| compound | symmetry | theory | remark | result | experiment |
|---|---|---|---|---|---|
| GaSiAsS | P6̄m2 | r²SCAN+rVV10, averaged at 300 K | - | mean hole effective mass m_h* 0.44 m0 | - |
| Hg2InSe3I | P21 | r²SCAN+rVV10 | - | calculated band gap E_g 0.88 eV | - |
| Ta2BS2 | P-3m1 | r²SCAN+rVV10 | - | energy relative to competing phases 59 meV/atom; DOS at E_F 0.26 per eV per atom | - |
| LiMgGa | Pnma | GGA-PBEsol | - | ΔH_f -0.23 eV atom⁻¹ | - |
| PbI₂ | R3m | r²SCAN+rVV10 | without LO-TO splitting | maximum zone-center phonon frequency (no LO-TO splitting) 119 cm⁻¹ | PbI2 (layered hexagonal, P-3m1): highest zone-centre phonon 94.1 cm⁻¹ (film, 300 K, Raman) |
| Ca₂CdWO₆ | P2₁/c | r²SCAN | - | larger of the average electron and hole effective masses 4.88 m0; average effective mass m* of the heavier charge carrier relative to that of the lighter one 4.16 | - |
| RuP₃ | Im3̄ | PBEsol, Reuss's bound at 300 K | - | PBEsol Reuss bulk modulus K_R at room temperature 162.8 GPa | - |
| Na2BaMgP | P4/nmm | r²SCAN+rVV10 | - | theoretical density 2.43 g/cc; energy relative to competing phases 58 meV/atom; cohesive energy 2.52 eV atom⁻¹; DOS at E_F 0.47 per eV per atom | - |
| CaPdN | P4/mmm | r²SCAN+rVV10 | - | volume per atom 17.2 A^3/atom | - |
| Ba₂CaLaSb₂ | Immm | r²SCAN+rVV10 | - | ΔH_f -1.07 eV atom⁻¹ | - |
| Pd₆As | P4/mmm | r²SCAN | - | volume per atom 15.6 A^3/atom | - |
| LiAgBr₂ | R3̄m | HSE | - | calculated band gap E_g 3.63 eV | - |
| AsTeI | C2/m | r²SCAN | - | ε_inf 12.67 | - |
| Sm6Mn3Sb4O6 | Immm | r²SCAN | 4f moments left out | magnetic moment per atom 0.00 μB per atom | - |
| K₁₁Na₁₀Cl₂₁ | Imm2 | HSE | - | calculated band gap E_g 6.31 eV | - |
| BaAg₂GeSe₄ | I222 | DD-r²SCANH with spin-orbit coupling | - | bandgap difference (lowest direct − fundamental, DD-r2SCANH) 0.00 eV | - |
| RbSbS₂ | C2/c | r²SCAN | without LO-TO splitting | maximum zone-center phonon frequency (no LO-TO splitting) 340 cm⁻¹ | - |
| PbMoO₄ | Cmcm | r²SCAN | - | volume per atom 17.0 A^3/atom | PbMoO4 (I41/a): volume 14.90 Å³/atom (diffraction) |
| L12 ZrRh₃ | Pm3̄m | r²SCAN | - | theoretical density 10.95 g/cc; energy relative to competing phases -113 meV/atom; cohesive energy 6.24 eV atom⁻¹; DOS at E_F 0.81 per eV per atom | - |
| Li₈TiS₆ | P6₃cm | r²SCAN | - | largest eigenvalue of κ_lat (r2SCAN, phonon BTE, T = 300 K) 3.84 W m-1 K-1; thermal-conductivity-weighted median phonon mean free path at room temperature from r2SCAN BTE calculations 46.2 nm; directionally averaged lattice thermal conductivity κ_l at room temperature for a monoisotopic composition (Peierls–Boltzmann equation, r2SCAN) 3.72 W m-1 K-1; proportion of heat-carrying phonon scattering due to four-phonon interactions in an r2SCAN BTE calculation at room temperature 7 % | - |
| CuBeGe₃As₅ | P1 | r²SCAN | - | magnetic moment per atom 0.00 μB per atom | - |
| PdCuBe₂ | Fm3̄m | PBEsol with the coupling to phonons | - | Sommerfeld coefficient 4.20 mJ/(mol K²) | - |
| Ba2PI | R-3m | HSE | - | calculated band gap E_g 1.98 eV | - |
| GeCl₂ | P2₁/c | r²SCAN | - | electron effective mass in the lightest direction 0.24 m0; maximum directional electron effective mass 2.64 m0; electron DOS mass 1.78 m0; splitting between the lowest and next conduction bands at the conduction band minimum 0.23 eV; smallest splitting between the lowest and next conduction bands near the conduction band minimum 0.02 eV; m_h* along the lightest direction 0.76 m0 | - |